AlCuNiZr (F4̄3m), +1.5% (001) biaxial strain by MACE-MPA-0 (machine-learned potential) => volume 14.9 Å³ per atom
MgPtSc (I4mm) by r2SCAN => volume 18.6 Å³ per atom
AsSeCl (P21/m) by MACE-MPA-0+D3(BJ) (machine-learned potential) => volume 25.4 Å³ per atom
CFO₃Tl₃ (P6₃/m) by HSE06 => volume 19.8 Å³ per atom; vs measured: CFO3Tl3 (P21/m): volume 18.27 Å³/atom (diffraction)
MoCl3 (R-3c) by r2SCAN (remark: not the ground state) => volume 22.7 Å³ per atom; vs measured: MoCl3 (C2/c): volume 22.32 Å³/atom (diffraction)
AlGaN₃Sc (Imm2), uniaxial [010] strain of -0.75% by PET-OMat-S (machine-learned potential) => volume 10.0 Å³ per atom
Ba2YAg5S6 (C2/m) by PBEsol => volume 22.1 Å³ per atom
delta-NiIn (Pm-3m) by PET-OMAD-S (machine-learned potential) => volume 14.9 Å³ per atom
MoRh2Cu (I4/mmm) by LDA => volume 13.2 Å³ per atom
CdHgSe₂ (R3m) by MACE-MPA-0 (machine-learned potential) => volume 30.7 Å³ per atom
InZn (I4₁/amd) by r2SCAN => volume 20.2 Å³ per atom
Ge₂Ru (C2/m), uniaxial [100] strain of +1% by PBEsol => volume 15.4 Å³ per atom
Ba2LaRuO6 (R-3), +0.75% biaxial strain in the (0001) plane by r2SCAN (remark: not the ground state) => volume 15.8 Å³ per atom; vs measured: unstrained Ba2LaRuO6 (P-1): volume 15.59 Å³/atom (diffraction)
SSe₄Sn₃Te (Cm) by rVV10 => volume 27.6 Å³ per atom
Heusler InMnPd₂, -0.75% (001) biaxial strain by MACE-MPA-0 (machine-learned potential) => volume 16.5 Å³ per atom
GeLiN (P6₃mc) by PBEsol => volume 11.9 Å³ per atom
stannite Cu₂HgSe₄Sn (I4̄2m) by PBEsol => volume 24.1 Å³ per atom; vs measured: volume 24.25 Å³/atom (diffraction)
CsRbSe (P4/nmm) by PET-OMAD-S (machine-learned potential) => volume 41.0 Å³ per atom
Ge₂SiTa₃Ti₃ (P6̄2m) by r2SCAN+D3(BJ)+SOC => volume 15.8 Å³ per atom
Pb₃S₄TeZn₂ (R3m) by PBEsol => volume 28.9 Å³ per atom
germanium disulphide (GeS₂) (I4̄2d), -1.2% (110) biaxial strain by rev-vdW-DF2 (remark: doubtful: it relaxed to a cell whose proportions differ from the given one's by over 8%) => volume 23.2 Å³ per atom; vs measured: unstrained GeS2 (I-42d): volume 22.88 Å³/atom (diffraction)
Al₄AsInSb₄ (R3m) by PET-OMat-S (machine-learned potential) => volume 30.0 Å³ per atom
Ir₂RuW (I4/mmm) by LDA => volume 14.0 Å³ per atom
YScIn2N4 (P-42m) by PBEsol => volume 15.7 Å³ per atom
Br₂CaI₄SbTl (C2) by PET-MAD-S 1.6 (machine-learned potential) => volume 43.0 Å³ per atom
As₆GaHf₄Pb (I4̄2m) by rev-vdW-DF2 => volume 20.1 Å³ per atom
Nb₅Ta₂ (I4/mmm) by r2SCAN => volume 18.0 Å³ per atom
Ca₃S₂Se (P3̄m1), -2.4% (101̄0) biaxial strain by PBEsol => volume 22.6 Å³ per atom
HfNa₂O₆W (R3̄) by PBEsol => volume 12.0 Å³ per atom
BaCu₂Sn₂ (C2/m) by WC => volume 23.4 Å³ per atom
IrO₄Pd (Cmmm) by PBEsol => volume 10.7 Å³ per atom
Zr5Hg (P4/mmm) by PBEsol => volume 21.8 Å³ per atom